First-principles data

- TiSnS4, 2D form, in the unit cell of HfSnS4: DFT (PBE) computed minimum direct energy gap 0.722 eV
- rock salt GeTe: DFT (r2SCAN) computed energy band gap 0.15 eV; vs experiment: GeTe (amorphous): optical gap 0.7 eV (298 K, Tauc gap)
- MgZnGeO4 (I212121, orthorhombic): rigid-ion Morse (force field) volume 12.2 Å³ per atom
- 2H-WSe2 (P63/mmc, hexagonal), ε_biax = -3% in the (0001) plane: rVV10 volume 20.4 Å³ per atom; vs experiment: unstrained WSe2 (P63/mmc): volume 20.26 Å³/atom (diffraction)
- Sr3HfF10 (Pmmm, orthorhombic): SevenNet-0 (machine-learned potential) volume 13.9 Å³ per atom
- HfWMo2N4 (P2/m, monoclinic): SevenNet-l3i5 (machine-learned potential) volume 10.5 Å³ per atom
- tetragonal BaTiO3 (P4mm, tetragonal), -0.5% [001] uniaxial strain: PET-OMAD-S (machine-learned potential) volume 12.7 Å³ per atom; vs experiment: unstrained BaTiO3 (P4mm): volume 12.85 Å³/atom (diffraction)
- 1T-NbTe2 (P-3m1, trigonal): vdW-DF-C09 computed energy band gap 0.00 eV; vs experiment: NbTe2 (C2/m): band gap 0 eV (a metal, no gap)